Compound; Space group; System; experiment; Method; Remark; Result
FeCo6; C2/m; -; -; r²SCAN; -; formation energy from the elements -0.06 eV/atom
Ag8GaAl2; P21/m; (011) slab; -; r²SCAN; -; work function φ 4.42 eV
LuSnO; P4/nmm; (102) slab; -; r²SCAN; -; work function φ 3.81 eV
Sc8C3OS4; R-3m; -; -; r2SCAN+rVV10; -; "surface energy of the most stable facet and termination 1.13 J/m^2; work function Φ for the most stable facet and termination 2.74 eV"
CdZn2Se3; Cc; Bi incorporated on the Se sublattice; -; the study of a defect (r2SCAN+rVV10, along one configuration coordinate); -; "defect luminescence FWHM at 300 K 0.30 eV; defect electron-phonon coupling strength (Huang-Rhys S) 16.0"
ZrSiSe; P4/nmm; -; volume = 18.30 Å³/atom (diffraction); r²SCAN; -; mean atomic volume 18.9 A^3/atom
InSbSe; Pm; -; -; optB86b-vdW; -; net magnetic moment μ 0.00 Bohr magnetons per atom
KMnP3O9; P-6c2; -; -; PET-OMat corrected by r2SCAN+U, by classical dynamics; an upper limit; "log10 O self-diffusivity (or upper limit) in MD simulations with a DFT-corrected force field at T = 1200 K and 2% O-site vacancy concentration -8.20 cm²/s; log O-ion conductivity (or upper bound) at 1200 K with 2% O vacancies -2.77 log₁₀ of S/cm"